InGaO3 in Cm, under biaxial strain of +3.6% in the (001) plane / GLLB-SC / orientationally averaged effective hole mass (harmonic average) 1.018 m_0
rock-salt CaS in Fm-3m / DFT (r2SCAN) / orientationally averaged effective hole mass (harmonic average) 0.526 m_0 / melting point 2727 K [expt.: melting point 2525 °C (cubic)]
indium gallium zinc oxide (InGaZnO4) in R3m, under biaxial strain of +1% in the (0001) plane / DFT-PBEsol (remark: doubtful) / orientationally averaged effective hole mass (harmonic average) 1.003 m_0
BiFe2AlO6 in R3, under biaxial strain of -4.5% in the (0001) plane / DFT-PBE (remark: doubtful) / orientationally averaged effective hole mass (harmonic average) 2.687 m_0
Sr2SnTiO6 in Pmm2 / DFT (r2SCAN) (remark: doubtful) / orientationally averaged effective hole mass (harmonic average) 1.143 m_0
ordered PbHf0.5Ti0.5O3 in P4mm / r2SCAN+rVV10 / orientationally averaged effective hole mass (harmonic average) 0.536 m_0
Cd2TiGeO6 in R3 / PBEsol+U / orientationally averaged effective hole mass (harmonic average) 1.278 m_0
Li2AgCl3 in Immm / DFT-PBEsol / orientationally averaged effective hole mass (harmonic average) 1.332 m_0 / Hill shear modulus 15.57 GPa / modulus of elasticity (Hill average) 41.42 GPa / ν_H 0.330 / aggregate compressional wave velocity V_P 4.176 km s⁻¹
HfZrSn2S8 in Pm, -2% biaxial strain in the (001) plane / PBE+D3(BJ) / orientationally averaged effective hole mass (harmonic average) 0.589 m_0 / E_strain 5.375 meV atom⁻¹ / mean in-plane normal stress in the tension-positive convention -1.958 GPa
AlBAs2 in Pmm2 / optB86b-vdW / orientationally averaged effective hole mass (harmonic average) 0.468 m_0
YScB2S6 in R-3 / DFT (r2SCAN) / orientationally averaged effective hole mass (harmonic average) 0.645 m_0
Li2TiWO6 in P4/mmm / DFT-PBEsol (remark: doubtful: the gap is so narrow that the bands may be inverted) / orientationally averaged effective hole mass (harmonic average) 1.547 m_0
InGa4P5 in R3m / DFT-PBE / orientationally averaged effective hole mass (harmonic average) 0.217 m_0
HfSn3O8 in Pmmm / DFT (r2SCAN) / orientationally averaged effective hole mass (harmonic average) 0.962 m_0
ordered MgGe0.5Sn0.5O3 in Cc / r2SCAN+D3(BJ) / orientationally averaged effective hole mass (harmonic average) 4.409 m_0
ordered AlP0.75As0.25 in Cm, -3.6% axial strain along [010] at fixed cross-section / DFT (r2SCAN) / orientationally averaged effective hole mass (harmonic average) 0.345 m_0 / E_strain 14.75 meV atom⁻¹ / axial stress under uniaxial loading (tensile positive) -6.381 GPa
ordered Hf0.75Zr0.25O2 in P-42m, under biaxial strain of -0.75% in the (001) plane / DFT (r2SCAN) (remark: doubtful) / orientationally averaged effective hole mass (harmonic average) 1.300 m_0
27R-carborundum, -2.4% axial strain along [1-100] at fixed cross-section / GFN1-xTB (tight binding) / orientationally averaged effective hole mass (harmonic average) 1.052 m_0 [expt.: unstrained SiC (4H, P63mc): hole mass 1 m_e (density-of-states)]
ordered Ge0.5Si0.5O2 in P2_1/c, uniaxial [010] strain of +0.5% / PW91 (remark: doubtful: the differences between the cells may be largely numerical noise or rounding) / orientationally averaged effective hole mass (harmonic average) 1.323 m_0
Cs2PbSnI6 in P4/m / DFT-PBE / orientationally averaged effective hole mass (harmonic average) 0.111 m_0
CdHg2Te3 in C2, uniaxial [100] strain of -0.75% / DFT-PBEsol / orientationally averaged effective hole mass (harmonic average) 0.515 m_0 / E_strain 0.204 meV atom⁻¹ / axial stress under uniaxial loading (tensile positive) -0.296 GPa
PbSnBr4 in P4/nmm / rVV10 / orientationally averaged effective hole mass (harmonic average) 1.051 m_0
InAsO4 in Cmcm / rSCAN / orientationally averaged effective hole mass (harmonic average) 1.642 m_0
BAlN2 in P-4m2 / PBE+D3(BJ) (remark: doubtful) / orientationally averaged effective hole mass (harmonic average) 0.726 m_0
wurtzite zinc(II) sulfide in P6_3mc / DFT-PBEsol / orientationally averaged effective hole mass (harmonic average) 0.437 m_0 [expt.: hole mass 1.4 m_e (along c, top)]
Ge2SiN4 in R3m, under biaxial strain of -1.5% in the (0001) plane / PBE+D3 / orientationally averaged effective hole mass (harmonic average) 0.705 m_0
2H-MoTe2 in P63/mmc, at 1.5 GPa / r2SCAN+rVV10 / orientationally averaged effective hole mass (harmonic average) 1.296 m_0
sodium yttrium tetrafluoride (NaYF4) in R-3m / DFT-PBEsol (remark: doubtful) / orientationally averaged effective hole mass (harmonic average) 2.135 m_0
Pb3HfTi2O9 in Pmm2 / DFT (LDA) (remark: doubtful) / orientationally averaged effective hole mass (harmonic average) 0.469 m_0
Ge3Si3N8 in P3, +3% biaxial strain in the (11-20) plane / DFT-PBEsol (remark: doubtful) / orientationally averaged effective hole mass (harmonic average) 1.496 m_0 / E_strain 23.60 meV atom⁻¹
Cd5ZnS2Se4 in P3m1 / r2SCAN+D3(BJ) / orientationally averaged effective hole mass (harmonic average) 0.368 m_0
ordered Cd0.75Zn0.25S in P3m1, under biaxial strain of +1.2% in the (0001) plane / DFT (LDA) / orientationally averaged effective hole mass (harmonic average) 0.328 m_0 / E_strain 1.935 meV atom⁻¹ / mean in-plane normal stress in the tension-positive convention 1.279 GPa